First-principles data

| Crystal | Symmetry | Case | lab value | Functional | Remark | Result |
|---|---|---|---|---|---|---|
| palladium telluride Pd13Te3 | Fd-3m | - | volume = 15.88 Å³/atom (diffraction) | r2SCAN | - | V/N 16.3 Å³ per atom |
| calcium bismuth oxide Ca3Bi2O7 | Cmc21 | - | - | r2SCAN+rVV10 | - | magnetic moment per atom 0.00 μB/atom |
| zinc-blende magnesium telluride | - | - | - | HSE06 | - | valence band complexity factor N_v*K* from HSE06 2.0; minimum effective mass of holes over all directions at the HSE06 level 0.92 m0; HSE06-calculated hole mass m_h along the highest-mass direction 0.92 m0; minimum vertical separation between the two highest valence bands near the VBM (HSE06) 0.00 eV; assured N_v*K* for holes (HSE06) 2.0; assured hole DOS mass m_dh calculated with the HSE06 hybrid functional 1.48 m0 |
| cesium tantalum tungsten oxide CsTaWO6 | Imma | - | CsTaWO6 (defect pyrochlore, Fd-3m): optical gap = 3.8 eV (powder, undoped) | HSE06 | - | calculated energy band gap 4.22 eV |
| Li3CeBi2 | P-3m1 | - | - | r2SCAN+rVV10 | - | bulk modulus B 40 GPa |
| SrSeO3 (strontium selenite) | P21/m | - | - | HSE06 | - | minimum direct CB1–CB2 splitting near the CBM (HSE06, up to 5 eV) 0.52 eV |
| Nb2Mo2AlC3 | P63/mmc | interstitial O | - | r2SCAN | - | binding energy (BE) of one additional O atom 3.76 eV; partial atomic volume of a single added O atom 3.2 Å³; net cell magnetic moment change ΔM for one added O atom 0.00 Bohr magnetons |
| radium calcium zirconium oxide RaCa7Zr12O32 | Cm | - | - | HSE06 | - | calculated energy band gap 5.37 eV |
| CdZnSn2As4 | I-4 | - | - | QSGW with the vertex | - | QP energy gap at the vertex-corrected QSGW level 0.71 eV; smallest direct gap in vertex-corrected quasiparticle self-consistent GW 0.71 eV |
| cobalt nickel silicide CoNi7Si8 | P-1 | (1-11)-oriented surface, no spin | - | PBEsol | - | electron work function 4.75 eV |
| ThAg8Al4 | I4/mmm | - | - | r2SCAN | - | mass per unit volume 8.61 g/cm^3; energy above the convex hull of competing phases -3 meV per atom; cohesive energy E_c 3.51 eV/atom; electronic DOS g(E_F) 0.37 per eV per atom |
| erbium uranium telluride ErUTe4 | Imm2 | - | - | r2SCAN+rVV10 | 4f moments left out | magnetic moment per atom 0.00 μB/atom |
| CuPt3(SO4)4 | P-1 | - | - | r2SCAN | the magnetic order is undecided | maximum local moment m_max 0.67 Bohr magnetons; net magnetization 0.03 T; magnetic energy difference ΔE = E_other − E_FM (lowest-energy other order) -2 meV per magnetic atom |
| W31Ga intermetallic | Fm-3m | (331)-oriented surface | - | r2SCAN | - | specific surface energy 3.68 J/m2 |
| β′-NbRu | - | - | - | r2SCAN | - | mass per unit volume 10.21 g/cm^3; energy above the convex hull of competing phases 80 meV per atom; cohesive energy E_c 6.59 eV/atom; electronic DOS g(E_F) 1.12 per eV per atom |
| MgZr8 intermetallic | I4/mmm | (110)-oriented surface | - | r2SCAN | on the Zr side of (110), next to Zr | dissociation barrier of adsorbed H2O (r2SCAN) 0.13 eV; final-state energy for H2O dissociation onto adjacent sites (r2SCAN) -3.08 eV; transition-state (TS) energy for H2O splitting at the r2SCAN level -0.743 eV |
| Sr6CdZr(BO3)6 | R-3 | - | - | HSE06 | - | calculated smallest direct gap 5.99 eV; calculated band gap including spin-orbit coupling 5.92 eV |
| Ba2PrSbO6 | R-3 | - | - | r2SCAN | - | ΔH_f -2.83 eV/atom |
| Sc8As3Se5 | I4/mmm | - | - | r2SCAN | - | ΔH_f -1.77 eV/atom |
| ZrAuCd intermetallic | P63/mmc | - | - | r2SCAN | - | magnetic moment per atom 0.00 μB/atom |
| protactinium nickel silicide Pa3Ni4Si4 | Immm | - | - | r2SCAN | - | bulk modulus B 166 GPa |
| NiIrSi2 | Pmc21 | - | - | r2SCAN | - | mass per unit volume 9.71 g/cm^3; energy above the convex hull of competing phases 29 meV per atom; cohesive energy E_c 5.89 eV/atom; electronic DOS g(E_F) 0.31 per eV per atom |
| Fe3Si2O8 | P21/c | neutral O vacancy | - | r2SCAN | - | vacancy-induced Δμ_tot 0.10 Bohr magnetons |
| LaFe3Al2 intermetallic | Cmmm | - | - | r2SCAN | - | root mean square Fermi velocity 3.96 10⁵ m/s; ħω_p,a 3.89 eV; b-axis plasma frequency 3.91 eV; plasma frequency ω_p along c 4.35 eV |
| CuAu2AsO4 (001) | P1 | - | - | r2SCAN | may be polar | specific surface energy 0.46 J/m2 |
| CuMg17Zn9O27 | Cm | (010) surface | - | r2SCAN | - | specific surface energy 1.52 J/m2 |
| Ni3Ir7 intermetallic | C2/m | (11-2)-oriented surface | - | RPBE | - | RPBE adsorption energy of H -0.45 eV; RPBE-calculated adsorption energy E_ads for CH3 0.61 eV; RPBE adsorption energy of H relative to that of CH3 -1.06 eV |
| CaAc3 intermetallic | P63/mmc | - | - | PBEsol | - | V/N 41.8 Å³ per atom |
| RhGa3 intermetallic | P42/mnm | interstitial H | - | r2SCAN | - | binding energy (BE) of one additional H atom -0.14 eV; partial atomic volume of a single added H atom 0.8 Å³; net cell magnetic moment change ΔM for one added H atom 0.00 Bohr magnetons |
| potassium zirconium oxide K4Zr5O12 | P-3m1 | - | - | HSE06 | - | calculated smallest direct gap 4.74 eV; calculated band gap including spin-orbit coupling 4.74 eV; mass per unit volume 4.36 g/cm^3; energy above the convex hull of competing phases -21 meV per atom |
| MnFe2Co3 intermetallic | P4/mmm | - | - | r2SCAN | - | magnetic moment per atom 2.33 μB/atom |
| ZrTiAs | I4/mmm | - | - | r2SCAN+rVV10 | - | calculated energy band gap 0.00 eV |